Formula	Space group	System	Theory	Remark	Result	measured
SiTeSe	No. 11	-	HSE06 with spin-orbit coupling	-	E<sub>g</sub>(HSE06) − E<sub>g</sub>(HSE06+SOC) 0.00 eV; non-SOC HSE06 bandgap 0.00 eV	-
Be4O2(CON2)	Amm2	-	r2SCAN meta-GGA	-	incompressibility 211 GPa	-
Ir<sub>4</sub>As<sub>3</sub>	No. 62	-	r2SCAN meta-GGA	-	net magnetization 0.0 Bohr magnetons per atom	-
Ni<sub>2</sub>P<sub>2</sub>O<sub>7</sub> (nickel pyrophosphate)	No. 43	-	r²SCAN+U	-	energy gain of the most stable altermagnetic configuration over the lowest non-altermagnetic one -1.0 meV per magnetic atom	-
MnAl<sub>2</sub>	No. 141	-	r2SCAN meta-GGA	-	net magnetization 0.9 Bohr magnetons per atom	-
D03 Fe<sub>3</sub>Ni	-	-	r2SCAN meta-GGA	-	maximum on-site magnetic moment 3.05 Bohr magnetons; magnetization 2.36 T; magnitude of the spin polarisation P at the Fermi energy 60 %; energy of the lowest non-ferromagnetic order relative to the ferromagnetic state 200 meV per magnetic atom	-
Mn<sub>3</sub>Al<sub>2</sub>SiO<sub>10</sub>(OH)<sub>2</sub>	No. 6	-	r²SCAN+rVV10	-	atomic volume 8 A^3/atom	-
Sc<sub>2</sub>Si	No. 13	-	r2SCAN meta-GGA	the magnetic order is undecided	maximum on-site magnetic moment 0.11 Bohr magnetons; magnetization 0.01 T; magnitude of the spin polarisation P at the Fermi energy 0.00 %	-
Fe<sub>4</sub>In<sub>4</sub>Th<sub>8</sub>As<sub>3</sub>PO<sub>20</sub>	No. 99	double counting: following, bands: r2scan, kelvin: 600	r²SCAN+DMFT at 600 K	-	minimum of the magnetic-ion character at the VBM and at the CBM (DMFT, 0 if gapless or if the gap is set by a wide band) 0.00 %	-
CrNi<sub>2</sub>Ir	No. 131	-	r2SCAN meta-GGA	-	net magnetization 0.0 Bohr magnetons per atom	-
Mn<sub>4</sub>AlSnGe	No. 156	-	r2SCAN meta-GGA	-	crystal density 6.50 g cm⁻³; ΔE vs. competing phases 75 meV per atom; atomization energy per atom 3.49 eV per atom; density of states at the Fermi energy 0.44 per eV per atom	-
Y<sub>2</sub>TiN<sub>2</sub>	No. 62	-	r2SCAN meta-GGA	-	E<sub>f</sub> -1.5 eV per atom	-
Sc<sub>6</sub>TcO<sub>12</sub>	No. 148	-	r2SCAN meta-GGA	-	E<sub>f</sub> -3.3 eV per atom	-
Mo2CoSn	P3	-	r2SCAN meta-GGA	-	crystal density 8.07 g cm⁻³; ΔE vs. competing phases 84 meV per atom; atomization energy per atom 4.73 eV per atom; density of states at the Fermi energy 0.52 per eV per atom	-
Bi<sub>2</sub>WTe<sub>5</sub>	No. 5	-	r²SCAN+rVV10	-	net magnetization 0.0 Bohr magnetons per atom	-
cinnabar-type mercury selenide	-	-	r²SCAN+rVV10	-	atomic volume 26 A^3/atom	HgSe (F-43m): volume = 28.15 Å³/atom (diffraction)
Nb<sub>3</sub>V<sub>2</sub>Ge	No. 11	-	r2SCAN meta-GGA	-	net magnetization 0.0 Bohr magnetons per atom	-
V<sub>2</sub>RuAg	No. 123	-	r2SCAN meta-GGA	-	maximum on-site magnetic moment 1.66 Bohr magnetons; magnetization 0.00 T; magnitude of the spin polarisation P at the Fermi energy 0.00 %; energy of the lowest non-ferromagnetic order relative to the ferromagnetic state -17 meV per magnetic atom	-
Pt3Se2	P21/c	-	r²SCAN+rVV10	-	computed VBM–CBM gap 0.0 eV	-
CuPtMo2S6	P-3m1	-	r²SCAN+rVV10	-	crystal density 6.13 g cm⁻³; density of states at the Fermi energy 0.18 per eV per atom	-
Zn<sub>3</sub>O<sub>2</sub>S	No. 9	-	r²SCAN+rVV10	-	computed VBM–CBM gap 1.4 eV	-
MnRu<sub>3</sub>(211) surface	No. 59	-	r2SCAN meta-GGA	-	electron work function 4.7 eV	-
B2 rubidium fluoride	-	-	r2SCAN meta-GGA	-	shear modulus G 18 GPa; Young's modulus (Y) 46 GPa	RbF (Fm-3m): shear modulus = 12.7 GPa (single crystal, Voigt-Reuss-Hill average of single-crystal constants); RbF (NaCl structure, Fm-3m): Young's modulus = 33.35 GPa (polycrystal, 298 K, Voigt-Reuss-Hill average of single-crystal constants, from single-crystal elastic constants)
AlB<sub>3</sub>C<sub>3</sub>	No. 167	-	the RPA on formation and cohesion (on r²SCAN's orbitals)	-	RPA formation energy -0.06 eV per atom; cohesive energy in the random-phase approximation 5.96 eV per atom	-
Ta<sub>3</sub>Si<sub>2</sub>	No. 127	spin polarisation off	r2SCAN meta-GGA	-	atomic volume 16 A^3/atom	-
Pd<sub>2</sub>NiIn	No. 225	u: 4.5, double counting: fixed, kelvin: 600	PBEsol+DMFT at 600 K with U = 4.5 eV and a fixed double counting, paramagnetic	-	gap in the paramagnetic DMFT spectral function 0.0 eV; DMFT mass enhancement 1/Z 1.30; DMFT electronic specific heat coefficient per formula unit 6.7 mJ/(mol K²); maximum persistent local moment μ<sub>loc</sub> (one Cartesian component, paramagnetic DMFT) 0.20 Bohr magnetons; largest unscreened (instantaneous) local moment along one axis within DMFT 1.02 Bohr magnetons	-
Ge<sub>2</sub>TeS<sub>6</sub>	No. 65	-	r²SCAN+rVV10	-	E<sub>f</sub> -0.1 eV per atom	-
CoMnO<sub>4</sub>	No. 109	-	r2SCAN meta-GGA	-	crystal density 5.57 g cm⁻³; atomization energy per atom 4.75 eV per atom	-
kesterite-type copper magnesium tin sulfide	-	light: sun, lifetime: 1, gap: HSE06, bands: semilocal	a photovoltaic cell's simulation (drift-diffusion, with HSE06's gap and AMSET on r²SCAN's bands)	-	solar cell efficiency 18.4 %; open-circuit voltage under solar illumination 0.88 V; short-circuit current per unit incident power under solar illumination 262 mA/W; fill factor under solar illumination 80 %	-
MnIrSi	No. 62	-	DFT-LDA	-	noncollinear stabilization energy relative to the most stable collinear configuration 0.0 meV per magnetic atom; stabilisation energy of non-collinear magnetic order at fixed crystal structure 0.0 meV per magnetic atom; energy gain of noncoplanar order over the lowest coplanar or collinear state 0.0 meV per magnetic atom; E(trial's own order) − E(lowest order found, collinear or not) 0.0 meV per magnetic atom; resultant moment per magnetic site with spin orientations relaxed 0.00 Bohr magnetons; net magnetization μ₀M with unconstrained spin directions 0.00 T	-
Ti<sub>3</sub>CdB<sub>4</sub>(0001) surface	No. 187	-	r2SCAN meta-GGA	-	surface energy 1.6 J/m2	-
Bi2Fe3O7	P21	-	r²SCAN+rVV10	-	net magnetization 0.0 Bohr magnetons per atom	-